Calculated properties

Calculations on Bi1 Cd1 O6 V1 in P-1 (with the lattice vectors of CdTaVO6) with PBEsol0 yield a calculated smallest direct gap of 2.907 eV.
Calculations on InGa2Al3N6 in P3m1 (-0.8% biaxial strain in the (11-20) plane) with HSE06@PBE yield a calculated smallest direct gap of 2.265 eV.
Calculations on ilmenite-type ZnTiO3 in R-3 with GGA-PBE yield a calculated smallest direct gap of 3.048 eV. Experiment gives it a band gap of 3.1 eV.
Calculations on half-Heusler ScPtSb in F-43m with HSE yield a calculated smallest direct gap of 1.495 eV.
With HSE06@PBE, we obtain for Ge1 N8 Si5 in Pm (+1.5% biaxial strain parallel to (001), zero out-of-plane strain) a calculated smallest direct gap of 5.341 eV.
Calculations on tetragonal BaC2 in I4/mmm with rSCAN yield a calculated smallest direct gap of 2.585 eV.
Calculations on wurtzite SiGe with HSE yield a calculated smallest direct gap of 1.041 eV.
Calculations on K1 La1 O6 Zr2 in Pmm2 with GGA-PBE yield a calculated smallest direct gap of 3.566 eV.
With B3LYP, we obtain for Ag2 Na1 Sb1 Te4 in I-42m a calculated smallest direct gap of 1.232 eV.
With HSE06@PBE, we obtain for Al1 As1 Ga1 P1 in Pmm2 (+1.2% (010) biaxial strain) a calculated smallest direct gap of 2.075 eV.
Calculations on Nb2 O9 Pb4 in P-3m1 (under 8 GPa pressure) with SCAN yield a calculated smallest direct gap of 2.336 eV.
With AM05, we obtain for O8 Ti3 Zr1 in Pm (+1% uniaxial deformation along [100]) a calculated smallest direct gap of 3.106 eV.
Calculations on H3 Lu1 O3 in P63 (+1.5% (11-20) biaxial strain) with GGA-PBEsol yield a calculated smallest direct gap of 3.732 eV.
With RPBE, we obtain for Ba1 O6 Sr1 Zr2 in Imm2 (uniaxially strained by +2.4% along [001], zero transverse strain) a calculated smallest direct gap of 3.402 eV.
Calculations on a sheet of WS2 (on the lattice of WSe2) with GGA-PBEsol yield a calculated smallest direct gap of 1.420 eV.
Calculations on KScZr2O6 in Amm2 with r2SCAN+rVV10 yield a calculated smallest direct gap of 4.183 eV.
Calculations on As2 Ge2 Te5 in P-3m1 with revPBE (remark: doubtful: the k-points may have missed a band edge, or a crossing of bands) yield a calculated smallest direct gap of 0.380 eV.
With HSE06@PBE, we obtain for Al1 Ga1 Li2 O4 in Pc a calculated smallest direct gap of 5.864 eV.
Calculations on marcasite FeS2 in Pnnm with HSE yield a calculated smallest direct gap of 3.077 eV.
Calculations on zinc blende GaP with GW (G0W0 from PBEsol) yield a calculated smallest direct gap of 2.998 eV. In experiments on it, the smallest direct gap is 2.78 eV (E0 end point of the alloy series).
With revPBE+D3(BJ), we obtain for Cl6 Cs1 Ge2 Rb1 in Pm (-1.6% uniaxial deformation along [100]) a calculated smallest direct gap of 3.742 eV.
Calculations on Ge2 O6 Ti1 in C222 with PBE0 yield a calculated smallest direct gap of 6.744 eV.
With HSE06@PBE, we obtain for Hf1 Li2 O6 W1 in R3 (uniaxially strained by -4.5% along [0001], zero transverse strain) a calculated smallest direct gap of 5.080 eV.
With r2SCAN0, we obtain for HfZr2TiO8 in P-42m (at 10 GPa) a calculated smallest direct gap of 6.313 eV.
With PBE0@PBE, we obtain for La1 Nb1 O6 Sr2 in Pmm2 (+3% biaxial strain parallel to (001), zero out-of-plane strain) a calculated smallest direct gap of 4.956 eV.
With PBEsol+U, we obtain for Ba1 O6 Pb1 Ti2 in Amm2 (under 6 GPa pressure) a calculated smallest direct gap of 2.454 eV.
With GGA-PBE, we obtain for O5 Ti1 W1 in I4mm a calculated smallest direct gap of 0.751 eV.
With HSE, we obtain for Hf1 Pt1 S4 in P2/m (+2.4% (100) biaxial strain) a calculated smallest direct gap of 1.838 eV.
With PBE0, we obtain for Bi4S3Te3 in R3m (+0.5% biaxial strain in the (0001) plane) a calculated smallest direct gap of 1.131 eV. Measurements on unstrained Bi2Te1.5S1.5 (alloy, R-3m) find a band gap of 0.2 eV (ARPES at 10-80 K).
With GW (G0W0 from PBE), we obtain for Li5 O5 Sb1 in C2/m a calculated smallest direct gap of 5.738 eV.
With PBE0@PBE, we obtain for Bi2 Ge1 Sb2 Te7 in P3m1 (-0.8% (0001) biaxial strain) (remark: doubtful: the step to a band edge, which was taken from another method's bands, may not hold here) a calculated smallest direct gap of 0.939 eV.
With GGA-PBEsol, we obtain for epsilon-FeSi in P213 (+2.4% uniaxial strain along [001]) (remark: doubtful: the gap is so narrow that the bands may be crossed or inverted) a calculated smallest direct gap of 0.129 eV. In experiments on unstrained FeSi (cubic FeSi (B20), P213), the smallest direct gap is 0.07 eV (single crystal, 7 K, spectroscopic ellipsometry).